compound & symmetry & system & experimental value & method & remark & result \\
\hline
hexagonal LiI & - & (0001) plane strained biaxially by -2.25%, remaining dimensions unchanged & - & PBEsol & - & hole effective mass (harmonic mean over directions) 0.887 m_e; E_strained − E_unstrained 3.778 meV/atom; ⟨σ∥⟩ (tension positive) -0.888 GPa \\
B2 NiAl & Pm-3m & +0.75% biaxial strain in the (001) plane & - & PBE & - & N(E) within ~0.2 eV of EF 0.419 states/eV per atom; average Fermi velocity 7.276 10⁵ m/s \\
hafnium zirconium nitride (Hf5ZrN6) & P2/m & under +2.25% shear between [010] and [001] & - & PBEsol & - & theoretical E_gap 0.00 eV \\
ordered BaZr0.5Ti0.5O3 & P4mm & initial structure: P4mm & - & GW (G₀W₀@PBE) & - & theoretical smallest valence-to-conduction band gap at the same k-point 3.969 eV \\
ZrSiS & P4/nmm & (001) in-plane biaxial strain of -0.5% & unstrained ZrSiS (tetragonal PbFCl-type, P4/nmm): highest zone-centre phonon 347 cm⁻¹ (single crystal, 300 K, Raman spectroscopy) & MACE-MPA-0 (machine-learned potential) & without LO-TO splitting & highest Γ-point phonon frequency 335 cm⁻¹ \\
GaFeO3 & R32 & +2.4% biaxial strain in the (11-20) plane, other dimensions held & unstrained GaFeO3 (Pna21): ordered moment 4.5 μB (for Fe, Fe2 site) & optB88-vdW & not the ground state & highest spin moment of any atom 4.071 μB \\
intermetallic Ir4CoAl3 & P3m1 & - & - & PET-OMat-S (machine-learned potential) & - & elastic constant C44 91.83 GPa \\
GeSi4C5 & P3m1 & - & - & HSE06+D3(BJ) & - & theoretical smallest valence-to-conduction band gap at the same k-point 3.845 eV \\
KNbO2S & P4mm & (001) in-plane biaxial strain of +1.5% & - & PBE & - & unit-cell parameter a 3.906 angstrom; cell length c 6.282 angstrom; crystallographic density Dx 3.397 g/cm3; mean nearest-neighbour distance 2.218 angstrom; minimum first-shell distance around K 2.830 angstrom; longest K–X distance (X = first-shell neighbor) 3.159 angstrom \\
LiAgH2 & Pmn21 & - & - & PET-MAD-S 1.6+D3(BJ) (machine-learned potential) & without LO-TO splitting & highest Γ-point phonon frequency 1165 cm⁻¹ \\
Hf4CN3 & Pmmm & -2.4% uniaxial strain along [001] & - & PBE & - & average volume per atom 11.7 A^3/atom \\
PtSSe & C2/m & under uniaxial strain of -1% in the [001] direction & - & PBE+D3(BJ) & doubtful & N(E) within ~0.2 eV of EF 0.133 states/eV per atom \\
barium strontium tungsten oxide (Ba2SrWO6) & R-3 & - & - & r2SCAN & doubtful & hole effective mass (harmonic mean over directions) 3.112 m_e \\
ZrSSe & C2/m & lattice fixed to that of SnSSe & - & PET-MAD-S 1.6+D3(BJ) (machine-learned potential) & without LO-TO splitting & highest Γ-point phonon frequency 307 cm⁻¹ \\
molybdenum platinum selenide (MoPtSe4) & P-6m2 & - & - & LDA & - & N(E) within ~0.2 eV of EF 0.559 states/eV per atom \\
Al2GaAs3 & I-4m2 & - & - & PBE+D3 & - & ΔEf -0.44 eV/atom \\
MnPtNi6 & P4/mmm & on the lattice of MnFeNi6 & - & PBEsol & - & N(E) within ~0.2 eV of EF 1.589 states/eV per atom; spin polarisation in the vicinity of the Fermi level -19.10 %; highest spin moment of any atom 2.874 μB \\
hexagonal-diamond Ge & - & (0001) plane strained biaxially by -3%, remaining dimensions unchanged & - & HSE06 & - & theoretical E_gap 0.41 eV \\
indium gallium aluminum nitride (InGaAlN3) & Cc & - & - & PBE+D3(BJ) & - & average electron effective mass 0.19 m_e \\
intermetallic Au5Cu3Sn8 & P2/m & under uniaxial strain of +2% in the [001] direction & - & PBE & - & N(E) within ~0.4 eV of EF 0.353 states/eV per atom \\
LaTi2BiO6 & R32 & - & - & PBE & - & ΔEf -2.60 eV/atom \\
PbSi7C8 & P3m1 & - & - & SevenNet-l3i5 (machine-learned potential) & - & lowest ω_opt(Γ) (< 0 if imaginary) 57.19 cm⁻¹ \\
ordered In0.75Ga0.25P & P-43m & - & In0.75Ga0.25P (P63mc): band gap 1.6 eV (nanostructure, 10 K, photoluminescence assigned to band-to-band emission) & PBE & - & theoretical smallest valence-to-conduction band gap at the same k-point 1.007 eV \\
wurtzite BN & - & +3% strain along the [11-20] axis, no transverse cell relaxation & - & non-SCC DFTB (tight binding) & - & E_strained − E_unstrained 11.09 meV/atom; uniaxial stress σ (positive in tension) 17.66 GPa \\
rutile (TiO2) & - & under +1.5% shear between [001] and [100] & unstrained TiO2 (anatase, I41/amd): electron mass 1 m_e (approximate) & GFN1-xTB (tight binding) & - & average electron effective mass 1.15 m_e \\
SnGeSi4 & P3m1 & under uniaxial strain of +0.75% in the [1-100] direction & - & LDA & - & E_strained − E_unstrained 0.536 meV/atom; uniaxial stress σ (positive in tension) 1.044 GPa \\
HfSSe & P3m1 & +1.5% biaxial strain in the (0001) plane & - & HSE06 & - & theoretical E_gap 1.41 eV \\
GeHfO4 & P21 & - & - & SevenNet-0 (machine-learned potential) & without LO-TO splitting & highest Γ-point phonon frequency 1017 cm⁻¹ \\
Sb2ClBr5 & Amm2 & on the lattice of Ru2ClBr5 & - & PBE+D3(BJ) & - & theoretical E_gap 0.42 eV \\
Ti2FeSeS2 & C2 & - & - & PBEsol & - & unit-cell parameter a 7.231 angstrom; unit-cell parameter b 5.641 angstrom; cell length c 4.540 angstrom; crystallographic density Dx 5.515 g/cm3; mean nearest-neighbour distance 2.418 angstrom; cell angle beta (conventional cell) 106.6 degrees \\
ordered Mg0.5Zn0.5O & R-3m & under uniaxial strain of +2.4% in the [0001] direction & - & PBE+D3 & - & average electron effective mass 0.26 m_e \\
ordered In0.5Sc0.5N & R3m & - & - & PBEsol & - & elastic Debye temperature θD 402.5 K \\